Calculated properties

With LDA, we obtain for Y2ScAlN4 [Pmmm] a volume of 12 Å³ per atom. Calculations on HfTa3CN3 [Amm2] with SevenNet-l3i5 (machine-learned potential) yield a volume of 11 Å³ per atom. With BEEF-vdW, we obtain for ZrTiTe4 [P2/m] a volume of 30 Å³ per atom. With BEEF-vdW, we obtain for BaMgAl3 [F222] a volume of 25 Å³ per atom. With PBEsol, we obtain for Pt2Si [Immm] a volume of 14 Å³ per atom. As measured, Pt2Si (I4/mmm) has a volume of 15.49 Å³/atom (diffraction). With PET-OMAD-S (machine-learned potential), we obtain for YLaAl2Si2 [P-3m1] a volume of 21 Å³ per atom. With vdW-DF2, we obtain for Sr2Rh3Sn [R-3m] a volume of 23 Å³ per atom. Calculations on ordered ZnSe0.5Te0.5 [R3m] with LDA yield a volume of 28 Å³ per atom. With r2SCAN, we obtain for KBiNb2O6 [P4mm] a volume of 13 Å³ per atom. With HSE06, we obtain for Fe3MoAl2 [P3m1] a volume of 14 Å³ per atom. Calculations on CdHgZnS3 [Cm] with PBEsol yield a volume of 23 Å³ per atom. Calculations on Ba4Ge3O10 [I4/mmm] (-0.75% uniaxial strain along [110]) with PET-MAD-S 1.6+D3(BJ) (machine-learned potential) yield a volume of 13 Å³ per atom.